Simulation summary

* rhombohedral S3 Sc3 Se3 Y1 (R3): MACE-MPA-0 (machine-learned potential) lowest ω<sub>opt</sub>(Γ) (< 0 if imaginary) 80.66 1/cm
* PtTi (R-3m): PBEsol mean atomic volume 15.3 Å3/atom [experimental value: PtTi (Pm-3m): volume = 16.26 Å³/atom (diffraction)]
* hexagonal Ag1 Al2 Li1 O4 (P-6m2): PBEsol theoretical E<sub>gap</sub> 2.05 eV
* Sc2ZrIn (P4/mmm): HSE06 Debye characteristic temperature from elastic data 343.1 K
* monoclinic As2 Cs1 O8 Ta1 (C2/m), -0.5% (010) biaxial strain: PET-MAD-S 1.6 (machine-learned potential) mean atomic volume 17.8 Å3/atom
* rhombohedral Ca4 Co3 Ir3 Pb2 (R-3m): PBEsol density of states within about 0.4 eV of the Fermi energy 1.021 states/eV per atom, spin polarization ratio near the Fermi energy -33.37 %, largest local spin magnetic moment μ<sub>spin</sub> 1.217 Bohr magnetons
* rhombohedral As8 Ga5 In3 (R3m), external pressure of 1 GPa: r2SCAN volume strain ε<sub>V</sub> -1.557 %
* tetragonal Fe1 V1 (P4/nmm): HSE06 (remark: doubtful: it includes the strain energy of another functional's geometry) enthalpy of formation -0.12 eV per atom
* Fe6PtPd (Fm-3m), +0.5% uniaxial strain along [001]: EAM (force field) E(ε) − E(0) 0.048 meV per atom, stress along the uniaxial loading direction (positive for tension) 0.256 GPa
* tetragonal Au1 In1 Mn1 (I4mm): rMS-RPBEl (remark: doubtful: it includes the strain energy of another functional's geometry) enthalpy of formation -0.11 eV per atom
* monoclinic Cr1 H6 Na3 (C2/m), -1.5% (001) biaxial strain: r2SCAN average electron effective mass 0.83 m0
* orthorhombic Al1 Mn1 Pt2 (Cmmm), +3% (010) biaxial strain: rVV10 (remark: not the ground state) mean atomic volume 15.3 Å3/atom
* trigonal Hf3 S5 Se3 Ti1 (P3m1): TM (remark: doubtful: it includes the strain energy of another functional's geometry) enthalpy of formation -1.51 eV per atom
* orthorhombic Al1 As2 Ti5 Zr1 (Amm2): HSE06 mean atomic volume 17.0 Å3/atom
* orthorhombic C<sub>2</sub>H<sub>6</sub>Br<sub>5</sub>SeTa (Cmc2<sub>1</sub>), external pressure of 2 GPa: r²SCAN+D3(BJ) lowest ω<sub>opt</sub>(Γ) (< 0 if imaginary) -25.82 1/cm
* trigonal S1 Se8 Sn5 Te1 (P3m1): rSCAN density of states within about 0.4 eV of the Fermi energy 0.112 states/eV per atom
* Cu4ZnCdGe2S2Se6 (Cm), at 3 GPa: HSE06 mean atomic volume 21.0 Å3/atom
* trigonal Ba1 Mn1 O6 W1 (P312): HSE06 largest local spin magnetic moment μ<sub>spin</sub> 2.963 Bohr magnetons
* trigonal Au2 Ca3 Mg2 P4 (P-3m1): MACE-MPA-0+D3(BJ) (machine-learned potential) lowest ω<sub>opt</sub>(Γ) (< 0 if imaginary) 52.98 1/cm
* hexagonal Al1 Ge1 Mn6 (P-6m2): PBEsol (remark: not the ground state) total magnetic moment per atom 0.95 Bohr magnetons per atom
* tetragonal Cd1 N2 Zr1 (I4<sub>1</sub>/amd): LDA Debye characteristic temperature from elastic data 489.5 K
* fluorite-type PbO<sub>2</sub>: TM enthalpy of formation -0.90 eV per atom [experimental value: PbO2 (tetragonal, P42/mnm): formation enthalpy = -277.4 kJ/mol (298 K)]
* tetragonal Ni3 Rh5 (I-4m2): HSE06 theoretical E<sub>gap</sub> 0.00 eV
* orthorhombic Ni1 Pd1 Ta1 (Pmmn): HSE06 (remark: doubtful: it includes the strain energy of another functional's geometry) enthalpy of formation -0.44 eV per atom
* orthorhombic Cr1 Ga1 Ru2 Zn1 (Pmmn): r2SCAN (remark: doubtful: it includes the strain energy of another functional's geometry) enthalpy of formation -0.09 eV per atom
* monoclinic Cl8 Hg2 K2 Pd1 (C2/m): CHGNet 0.3.0+D3(BJ) (machine-learned potential) (remark: doubtful: it relaxed to a cell whose proportions differ from the given one's by over 8%) mean atomic volume 26.1 Å3/atom
* orthorhombic Al2 Fe2 Ir2 Mn1 Ti1 (Fmm2): PBEsol enthalpy of formation -0.57 eV per atom
* trigonal Cs1 Mo1 O6 Se1 (P312): MACE-MPA-0 (machine-learned potential) mean atomic volume 18.0 Å3/atom
* Mo2FeGaN (P4/mmm): r2SCAN speed of sound (shear waves, polycrystal) 3.632 km s⁻¹, Debye characteristic temperature from elastic data 517.0 K
* Ga3In3P2Sb4 (Cm), -3% biaxial strain in the (001) plane: PBEsol mean atomic volume 27.1 Å3/atom
* C10H12Sb2O4 (P-1): HSE06+D3(BJ) enthalpy of formation -0.17 eV per atom
* tetragonal ZnV<sub>2</sub>O<sub>4</sub>: PBEsol density of states within about 0.4 eV of the Fermi energy 0.620 states/eV per atom, largest local spin magnetic moment μ<sub>spin</sub> 1.535 Bohr magnetons [experimental value: ordered moment = 0.65 μB (for V, 1.8 K, neutron powder diffraction)]